When C2N2 in Pbca is calculated with r²SCAN+D3(BJ), the harmonic average of the effective mass of holes over crystal directions is 2.854 m₀. When Li2RhGa in F-43m (+2.4% biaxial strain in the (001) plane) is calculated with HSE06, the electronic density of states near the Fermi level (within about 0.2 eV) is 0.269 states/eV per atom, the mean magnitude of the group velocity on the Fermi surface is 9.393 10⁵ m/s and the mean biaxial stress (tension positive) is 1.931 GPa. When Mn6ZnSn in #6 (pressurized to 8 GPa) is calculated with HSE06, the calculated energy band gap is 0.0 eV. We ran SOGGA on Fe2Pd3Pt2Ni in #38 (uniaxially strained by -4.5% along [010], zero transverse strain) and found that its electronic density of states near the Fermi level (within about 0.2 eV) is 1.024 states/eV per atom, its spin polarization ratio near the Fermi energy is -29.49 %, its largest local spin magnetic moment μ_spin is 2.828 Bohr magnetons and its uniaxial stress (+ tensile, − compressive) is -22.69 GPa. When 6H-silicon carbide in #186 (starting from the P63mc structure) is calculated with r2SCAN (remark: without LO-TO splitting), the highest-frequency Γ mode without LO–TO splitting is 955 cm⁻¹. When SiC (3-layer polytype, F-43m) is measured, the highest zone-centre phonon is 795 cm⁻¹ (Raman). We ran r2SCAN on ordered HgS0.4Se0.4Te0.2 in #12 and found that its electronic density of states near the Fermi level (within about 0.2 eV) is 0.312 states/eV per atom. We ran TPSS on SrPbW2O8 in #82 and found that its formation enthalpy is -2.2 eV per atom. When Sr2ZrTaO6 in Fm-3m (on the lattice of Ba2ZrTaO6) is calculated with AM05, the calculated energy band gap is 0.0 eV. We ran optB88-vdW on Pb3CdTe4 in R-3m (remark: doubtful: it includes the strain energy of another functional's geometry) and found that its formation enthalpy is -0.4 eV per atom. When Au2In4Sn in #107 is calculated with LDA, the electronic density of states near the Fermi level (within about 0.2 eV) is 0.428 states/eV per atom. We ran MACE-MPA-0 (machine-learned potential) on PtCo3Al4 in #229 and found that its Hill-averaged shear modulus G_H is 85.44 GPa, its Young's modulus (Voigt–Reuss–Hill average) is 222.9 GPa, its elastic stiffness c11 is 255.5 GPa, its elastic stiffness c12 is 157.4 GPa, its elastic stiffness c44 is 123.9 GPa and its Poisson's ratio (Voigt–Reuss–Hill average) is 0.304. We ran PBEsol on MgSn3PbSe5 in #8 (uniaxial [001] strain of +0.5%) and found that its volume is 26 Å³ per atom. When SnTe2 (tin ditelluride) in #164 is calculated with optB88-vdW, the electronic density of states near the Fermi level (within about 0.2 eV) is 0.642 states/eV per atom and the mean magnitude of the group velocity on the Fermi surface is 8.082 10⁵ m/s. When NaSrHgBi in #216 ((001) biaxial strain, ε_∥ = -4.5%, ε_⊥ = 0) is calculated with PBEsol+D3 (remark: doubtful: the gap is so narrow that the bands may be crossed or inverted), the calculated direct gap E_g,dir is 0.120 eV. We ran GW (G0W0 from r²SCAN) on C18H10S4 in P-1 (at 6 GPa) and found that its calculated direct gap E_g,dir is 1.472 eV. When Hf2Ir2Co2InGa in P-4m2 (P-4m2 order with 67% unlike pairs) is calculated with r2SCAN, the electronic density of states near the Fermi level (within about 0.4 eV) is 0.520 states/eV per atom.